Calculated properties

NiPt2Y3 (001) surface (space group P2_1/m, no. 11), 10.5 Å film by HSE06 hybrid DFT → DOS within ~0.2 eV of E_F 0.537 states/eV per atom
Mo3B2 (space group P4/mbm) by r2SCAN meta-GGA → cell length a 6.020 angstrom, lattice constant c 3.147 angstrom; vs measured: a = 6.002, c = 3.146 Å (D5a, tetragonal)
Ga4Ni8Sc2TaZr (space group Imm2, no. 44) by BEEF-vdW (remark: doubtful: it includes the strain energy of another functional's geometry) → formation energy from the elements -0.50 eV/atom
fergusonite YNbO4 (space group C2/c), Ag substituting for Y, 1 in 8 by DFT (PBEsol) → substitution energy E_sub 11.59 eV
rhombohedral KNbO3 (space group R3m), Sc substituting for Nb, 1 in 7 by HSE06 hybrid DFT → computed largest E_g near the Fermi energy 2.971 eV, computed highest occupied to lowest unoccupied eigenvalue gap 0.000 eV, highest spin moment of any atom 0.122 μ_B
AuGa6Ru5 (001) surface (space group Immm, no. 71), 19.1 Å film by optB88-vdW → DOS within ~0.2 eV of E_F 0.584 states/eV per atom
D019 MoCo3 (space group P63/mmc), W substituting for Mo, 1 in 6 by r²SCAN+rVV10 (remark: doubtful: it includes the strain energy of another functional's geometry) → substitution energy E_sub -0.11 eV
Al3Mo4 (space group I4/mmm, no. 139), Mn replacing Mo (Mn_Mo) (next to 6 Al and 8 Mo), 1 in 20 by r²SCAN+rVV10 → substitution energy E_sub 0.63 eV
low-temperature triclinic IrTe2 by optB88-vdW → computed electronic band gap 0.00 eV; vs measured: IrTe2 (C2/m): band gap 0 eV (a metal, no gap)
NiRh3 (110) surface (space group Pmmm, no. 47), 6.5 Å film by DFT (PBEsol) → computed electronic band gap 0.00 eV
La4OSn2 (space group P2_1/m, no. 11), neutral vacant La site (Va_La) (14-fold site), 28-atom cell by DFT (PBEsol) → DOS within ~0.4 eV of E_F 0.780 states/eV per atom
In2Ga3PSb4 (space group R3m), (11-20) surface, 6.5 Å film by HSE12s+SOC → computed E_g (direct) 0.801 eV